| compound | space group | observed | functional | mean atomic volume [Å³ per atom] |
|---|---|---|---|---|
| FeRu4Ir4 | I4/mmm, #139 | - | DFT-r2SCAN | 14 |
| Sr2CuAg2 | C2/m, #12 | - | DFT-r2SCAN | 27 |
| CaY4Bi5 | Immm, #71 | - | r2SCAN+rVV10 | 32 |
| Ba6SrCa8 | R-3 | - | DFT-r2SCAN | 53 |
| Cs2YbMgAs2 | P-4m2, #115 | - | r2SCAN+rVV10 | 33 |
| Ba2Ru2P2N | C2/m, #12 | - | DFT-r2SCAN | 20 |
| Rb2CdZn2S4 | C2/m, #12 | - | r2SCAN+rVV10 | 24 |
| CuNi3Se8 | C2/m, #12 | - | DFT-r2SCAN | 19 |
| ZrTa5C5 | C2/m, #12 | - | DFT-r2SCAN | 12 |
| LiN2HO6 | C2/c, #15 | - | DFT-r2SCAN | 11 |
| Fr2PuTe3 | C2/m, #12 | - | r2SCAN+rVV10 | 45 |
| FeRh6Pt5 | Immm | - | DFT-r2SCAN | 14 |
| La5Pd2In19 | P4/mmm | - | DFT-r2SCAN | 26 |
| EuRe2O8 | P-3m1 | - | r2SCAN+rVV10 | 16 |
| Sc4RhPd3 | P4/mmm, #123 | - | DFT-r2SCAN | 18 |
| Ra2CaRuO6 | Fm-3m, #225 | - | DFT-r2SCAN | 15 |
| C3H6N4O | P2_1/c, #14 | volume = 9.53 Å³/atom (292 K, diffraction) | r2SCAN+rVV10 | 9 |
| Ti2MoGe | P4/mmm, #123 | - | DFT-r2SCAN | 16 |
| Y3Mg3IrPt2 | P-62m, #189 | - | DFT-r2SCAN | 21 |
| Cs6OBr4 | R-3c | - | r2SCAN+rVV10 | 42 |
| SrPt5P2 | Immm | - | DFT-r2SCAN | 17 |
| Sr5YIn6 | Immm | - | DFT-r2SCAN | 32 |
| K4Mg3F10 | I4/mmm | - | DFT-r2SCAN | 13 |
| La4BiPS2 | P2/m, #10 | - | r2SCAN+rVV10 | 29 |
| C14H12O3 | P-1, #2 | - | r2SCAN+rVV10 | 10 |
| SrIrPtGe2 | P4/nmm, #129 | - | DFT-r2SCAN | 19 |
| CuFeF5 | P-1 | - | r2SCAN+U | 13 |
| Mn4Co8Ga3Ge | R-3m, #166 | - | DFT-r2SCAN | 11 |
| TaRu2Zn | P4/mmm, #123 | - | DFT-r2SCAN | 14 |
| BaMnRuAs2 | I-4m2 | - | DFT-r2SCAN | 21 |
| Nb6MoNi | I4/mmm, #139 | - | DFT-r2SCAN | 17 |
| Fe3Al2 | Fdd2, #43 | - | DFT-r2SCAN | 13 |